When unstrained FeAl (Pm-3m) is measured, the ordered moment is 0 μB (for Fe). Within LDA, FeAl (Pm-3m) (+0.8% biaxial strain in the (111) plane) is found to have a density of states within about 0.2 eV of the Fermi level of 1.191 states/eV per atom, a mean Fermi velocity of 3.054 10⁵ m/s, a spin polarisation near the Fermi level of -59.04 % and a largest spin moment on one atom of 0.631 μB.
Pt2AgIn4 (R-3m) (on the lattice of Ni2AgIn4) was studied in MACE-MPA-0 (machine-learned potential), where its elastic constant C44 equals 30.76 GPa and its Poisson's ratio (Hill average) equals 0.444.
Within HSEsol, monoclinic Li2MgY3S6 (C2/m, no. 12) is found to have a calculated band gap of 0.00 eV.
Within PET-OMat-S (machine-learned potential), cubic BeTiIrAl (F-43m, no. 216) is found to have a lowest optical phonon at the zone centre (negative if imaginary) of 175.8 cm⁻¹.
As measured, SnO2 (tetragonal, P42/mnm) has a density of 6950 kg/m³ (293 K). Within r2SCAN, monoclinic SnO2 (C2/m, no. 12) is found to have a density of 6.506 g/cm³, a mean distance to the nearest neighbour of 2.058 Å, a lattice constant a of 14.91 Å, a lattice constant b of 3.204 Å, a lattice constant c of 4.840 Å and a β of the conventional cell of 93.29 °.
tetragonal Ta2TiWCo8 (P-4m2, no. 115) (at a pressure of 4 GPa) was studied in r2SCAN, where its reflectance at 589 nm equals 59.66 %, its refractive index at 589 nm equals 3.250, its extinction coefficient at 589 nm equals 3.764, its refractive index at 193 nm equals 1.282 and its extinction coefficient at 193 nm equals 2.367.
Within rev-vdW-DF2, ZrS3 (P21/m) (-2.25% uniaxial strain along [001]) is found to have a volume of 20.4 Å³/atom.
Within MACE-MPA-0 (machine-learned potential), cubic Ir4N (Pm-3m, no. 221) is found to have a lowest optical phonon at the zone centre (negative if imaginary) of -71.27 cm⁻¹.
Within r2SCAN, monoclinic BaIn4Bi2 (C2/m, no. 12) is found to have a lattice constant a of 11.72 Å, a lattice constant b of 4.576 Å, a lattice constant c of 8.577 Å, a density of 7.541 g/cm³, a mean distance to the nearest neighbour of 3.148 Å and a β of the conventional cell of 103.8 °.
Within PBEsol, monoclinic IrNiAg3Pt2 (Cm, no. 8) (with the lattice vectors of IrNiCu2Ag3) is found to have a density of states within about 0.2 eV of the Fermi level of 1.078 states/eV per atom, a spin polarisation near the Fermi level of -25.03 % and a largest spin moment on one atom of 0.557 μB.
Within r2SCAN, Mn2ZrCSi (Cmcm) (spins ferromagnetic) is found to have a lattice constant a of 3.481 Å, a lattice constant c of 6.911 Å, a density of 6.284 g/cm³ and a mean distance to the nearest neighbour of 2.055 Å.
Within r2SCAN, Y4SeO2 (R-3m) (-0.5% biaxial strain in the (11-20) plane) is found to have a density of states within about 0.2 eV of the Fermi level of 0.431 states/eV per atom, an energy relative to the unstrained cell of 0.582 meV/atom and a mean in-plane stress, positive in tension of -0.958 GPa.
As measured, unstrained YbPt (Pnma) has a volume of 20.63 Å³/atom (diffraction). Within HSE06, cubic YbPt (Pm-3m, no. 221) (+1.2% (111) biaxial strain) is found to have a volume of 21.5 Å³/atom.
Within SCAN, tetragonal AgAlTiSe4 (I-4, no. 82) is found to have a formation energy of -0.84 eV/atom.
Ca2Cu2CoO2S2 (I4/mmm) (on the lattice of Sr2Cu2CoO2S2) was studied in HSE06, where its largest spin moment on one atom equals 2.442 μB.
tetragonal LuFe2CoC (P4/mmm, no. 123) (with the lattice vectors of ScFe2CoC) was studied in r2SCAN (remark: doubtful: a control may not isolate what it is meant to, or may not be quite as described), where its elastic constant C44 equals -89.54 GPa and its largest spin moment on one atom equals 2.121 μB.